Calculations on 4H-S2Sn (pressure: 2 GPa) with PET-OMAD-S+D3(BJ) (machine-learned potential) yield a volume per atom of 20.2 Å³/atom.

Calculations on Ti [Fddd] with r²SCAN yield a volume per atom of 17.3 Å³/atom. As measured, Ti (P63/mmc) has a volume of 17.66 Å³/atom (diffraction).

Calculations on tetragonal Li2Se4SnSr [I-42m] with BLYP yield a volume per atom of 28.3 Å³/atom.

Calculations on monoclinic CdCo6In2Sc3 [C2/m] with r²SCAN+rVV10 yield a volume per atom of 14.4 Å³/atom.